Computed values

At the r2SCAN level, the V_Hg× defect (site 1 of 2) in Cd4Hg2Se5Te (P3m1) (48-atom supercell) shows a mean radial shift ⟨Δr⟩ of the defect's first neighbours (negative if inward) of -0.218 Å and a largest displacement of a host atom of 0.303 Å.
At the r2SCAN level, Sc substituting for La in La2RuPt3P4 (P-4m2) (1 in 8) shows a density of states within about 0.4 eV of the Fermi energy of 0.425 states/eV per atom.
According to HSEsol, the (100) surface of Sc5Co (C2/m) (t_film = 10.1 Å) has a theoretical band-gap energy of 0.0 eV.
At the DD-r2SCANH level, the Al_P× defect (site 1 of 3) in Ga6Al2P3As5 (Pm) (32-atom supercell) shows a theoretical width of the largest electronic gap close to E_F of 0.783 eV and a theoretical ε(lowest unoccupied) − ε(highest occupied) of 0.000 eV.
At the r2SCAN+rVV10 level, VZn3Pt5 (Imm2) shows a density of states within about 0.4 eV of the Fermi energy of 0.605 states/eV per atom.
At the r2SCAN level, Y6C2N (C2/m) shows a density of states within about 0.2 eV of the Fermi energy of 0.695 states/eV per atom.
At the PET-OMAD-S (machine-learned potential) level, Ge substituting for Si in BeAg2SiS4 (I-4) (1 in 5) shows a substitution energy of 0.9 eV.
According to r2SCAN+rVV10, the (001) surface of CsLiI2 (P4/nmm) (t_film = 10.5 Å) has an ionization potential of 5.5 eV.
At the LDA level, CsAgBr2 (P4/nmm) (remark: doubtful: it includes the strain energy of another functional's geometry) shows a formation energy of -1.2 eV/atom.
At the MS-B86bl level, a free-standing 2D crystal of ZrSnS2Se2 (Pmn2_1) (3-layer stack) shows a theoretical band-gap energy of 0.2 eV.
According to r2SCAN, PtNiC6N6 (Fm-3m) has a lattice parameter along the a axis of 10.40 Å.
According to HSE03, the (110) surface of SrLa2Ag (P4mm) (10.6 Å film) has a theoretical band-gap energy of 0.0 eV.
According to r2SCAN+D3(BJ), a neutral Mo vacancy (next to 3 S and 3 Se) in WMo2S3Se3 (P3m1) (36-atom cell) (remark: doubtful: the moment doesn't fit the electron count, so bands are partly filled on this k-mesh) has a net μ_spin per cell of 1.875 Bohr magnetons and a largest atomic spin magnetic moment of 0.248 Bohr magnetons.
According to PET-MAD-S 1.6 (machine-learned potential), a neutral Pd vacancy (12-fold site) in ZrPd5Ga (P4/mmm) (28-atom cell, from the pure elements) has a formation energy of 1.9 eV.
At the r2SCAN level, the Au_Zn× defect in Ni2AuZn (P4/mmm) (32-atom supercell) shows a density of states within about 0.4 eV of the Fermi energy of 0.769 states/eV per atom, a spin polarisation in the vicinity of the Fermi level of -56.33 %, a net μ_spin per cell of 6.343 Bohr magnetons and a largest atomic spin magnetic moment of 0.440 Bohr magnetons.
According to HISS, the (100) surface of Au3Ag (I4/mmm) (8.1 Å film) (remark: doubtful) has a density of states within about 0.2 eV of the Fermi energy of 0.265 states/eV per atom.
At the SCAN+rVV10 level, SnPb3Se2Te2 (Fmm2) shows a volume per atom of 32 Å³/atom.
According to HSE06, Mo substituting for I (site 1 of 2) in RbAuI4O12 (C2) (1 in 8) has a theoretical width of the largest electronic gap close to E_F of 1.926 eV, a theoretical ε(lowest unoccupied) − ε(highest occupied) of 1.510 eV, a net μ_spin per cell of 1 Bohr magnetons and a largest atomic spin magnetic moment of 0.486 Bohr magnetons. Measurements on undoped RbAuI4O12 (C2) find a band gap of 2.5 eV.
At the WC level, the F_B defect in AlB2-type hafnium diboride (substitution level 1/16) (remark: doubtful: it includes the strain energy of another functional's geometry) shows a substitution energy of 3.3 eV.
At the HSE06 level, the (100) surface of TaFe2Pt (I-4m2) (7.4 Å film) shows a density of states within about 0.2 eV of the Fermi energy of 0.430 states/eV per atom, a spin polarisation in the vicinity of the Fermi level of 4.38 % and a largest atomic spin magnetic moment of 3.329 Bohr magnetons.
At the WC level, SrZrN2 (R-3m) shows a theoretical ε(lowest unoccupied) − ε(highest occupied) of 0.172 eV.
At the HSE06 level, the (10-11) surface of AuAg4 (R-3m) (t_film = 4.9 Å) shows a theoretical band-gap energy of 0.0 eV.
According to rMS-RPBEl, the Sc_Ti defect in TiRu2Ni2Al3 (Cm) (substitution level 1/4) (remark: doubtful: it includes the strain energy of another functional's geometry) has a substitution energy of 0.4 eV.
At the GW (G0W0@PBEsol) level, Cs2TeCl4I2 (I4/mmm) shows a theoretical band-gap energy of 3.2 eV.
According to r2SCAN, the (100) surface of FePt2Ga (I4/mmm) (t_film = 7.8 Å) (remark: doubtful) has a spin polarisation in the vicinity of the Fermi level of -50.59 %.
According to r2SCAN-L, the (001) surface of NbV2Ga2 (C2/m) (t_film = 14.5 Å) (remark: doubtful: the cells may be in different spin or electronic states, so their differences needn't come from the stated change) has a density of states within about 0.2 eV of the Fermi energy of 0.872 states/eV per atom.
At the mBEEF level, Fe substituting for Co in Ru2CoAl3 (I4/mmm) (25% Fe) (remark: doubtful) shows a density of states within about 0.4 eV of the Fermi energy of 0.447 states/eV per atom.
At the HSE06 level, SrCaPI (R3m) shows a theoretical width of the largest electronic gap close to E_F of 2.417 eV and a theoretical ε(lowest unoccupied) − ε(highest occupied) of 2.417 eV.
At the MACE-MPA-0 (machine-learned potential) level, BiPS (Pnma) (remark: doubtful: it relaxed to a cell whose proportions differ from the given one's by over 8%) shows a bulk modulus B_0 of 30 GPa.
At the r2SCAN+D3(BJ) level, the Ni_Cu defect in CuAu-ordered copper aluminum selenide (substitution level 1/8) shows a substitution energy of 0.5 eV.
According to r2SCAN, a neutral C vacancy (site 1 of 5) in Ti3VWC5 (R3m) (40-atom cell) has a density of states within about 0.4 eV of the Fermi energy of 0.334 states/eV per atom.
According to HSE06, the Al_Ga defect in orthorhombic perovskite lanthanum gallium oxide (substitution level 1/8) has a substitution energy of -3.1 eV.